| Formula | Symmetry | System | Functional | Remark | Result | measured |
|---|---|---|---|---|---|---|
| Mg2SiGeO6 | R3 | - | DFT-r2SCAN | doubtful | hole mass (harmonic mean over directions) 2.606 m_e | - |
| YSc2GaN4 | Cm, no. 8 | at 16 GPa | DFT-PBEsol | - | longest distance from Sc to its first shell of neighbours 2.289 Å; change in volume -7.322 % | - |
| moissanite-6H (SiC) | - | +1.8% shear strain between [11-20] and [0001] | EDIP (force field) | - | energy relative to the unstrained cell 1.490 meV/atom; shear stress 2.550 GPa | - |
| Li2GeWS6 | R3, no. 146 | - | PET-OMat-S (machine-learned potential) | - | volume 20.1 Å³/atom | - |
| In3AlN3As | Pm | - | DFT-PBE | - | energy of formation -0.13 eV/atom | - |
| ordered Hf0.5Zr0.5O2 | Cmmm, no. 65 | - | LAK | - | calculated band gap 4.24 eV | - |
| La3Ti2N3O4 | Immm, no. 71 | - | DFT-PBE | - | energy of formation -2.51 eV/atom | - |
| Ti2CN | P4/mmm, no. 123 | -1.6% uniaxial strain along [100] | PET-MAD-S 1.6 (machine-learned potential) | - | volume 9.8 Å³/atom | - |
| La2ScTiO6 | Fm-3m | - | DFT-PBE | - | calculated band gap 0.00 eV | - |
| InAlAsSb | Pmm2 | +2.4% biaxial strain in the (001) plane | DFT-PBE | without LO-TO splitting | top optical phonon 304 cm-1 | - |
| ZrTaNb4N6 | C2/m, no. 12 | +1% biaxial strain in the (100) plane | DFT-r2SCAN | - | lattice constant a 16.16 Å; lattice constant b 3.163 Å; lattice constant c 5.490 Å; density 9.082 g/cm³; mean distance to the nearest neighbour 2.203 Å; shortest distance from Zr to its first shell of neighbours 2.180 Å | - |
| HfPtS4 | P2/m, no. 10 | - | GW (G0W0 from PBE) | - | calculated smallest direct gap 1.493 eV | - |
| Cs2SnBr3I3 | Fmm2, no. 42 | +2.25% biaxial strain in the (001) plane, other dimensions held | PBE+D3(BJ) | - | calculated smallest direct gap 0.669 eV | unstrained Cs2SnBr3I3 (cubic, Fm-3m): band gap = 1.43 eV |
| WVN2 | P-3m1, no. 164 | - | DFT-PBEsol | - | calculated band gap 0.00 eV | - |
| Hf2ZrC2N | P3m1, no. 156 | - | r2SCAN+rVV10 | - | calculated band gap 0.00 eV | - |
| Pt3NiSi4 | Pm | +1% biaxial strain in the (001) plane | DFT-PBE | - | volume 14.7 Å³/atom | - |
| ScAl7N8 | Cm | - | DFT-PBEsol | - | volume 10.9 Å³/atom | - |
| Sr2ZrPbO6 | P4/mmm | - | DFT (LDA) | - | mean electron mass 0.19 m_e | - |
| ordered Ga0.6Al0.4N | I-4m2, no. 119 | -1% uniaxial strain along [100] | DFT-PBE | - | calculated band gap 2.28 eV | Ga0.6Al0.4N (alloy, wurtzite, P63mc): band gap = 4.22 eV (film, 295 K, optical transmission) |
| MgZnSe2 | P3m1 | - | LAK | - | mean electron mass 0.18 m_e | - |
| fluorite-type LaH2 | Fm-3m | - | rSCAN | - | calculated band gap 0.00 eV | band gap = 0 eV (metallic, no gap) |
| CsCl-type NiMn | - | - | MEAM (force field) | - | volume 11.7 Å³/atom | volume = 13.23 Å³/atom (diffraction) |
| 1T-SnSe2 | - | - | PBE+D3 | - | volume 26.5 Å³/atom | volume = 25.74 Å³/atom (diffraction) |
| CdMg6Se2Te5 | R3m, no. 160 | - | MACE-MPA-0 (machine-learned potential) | - | energy of formation -0.92 eV/atom | - |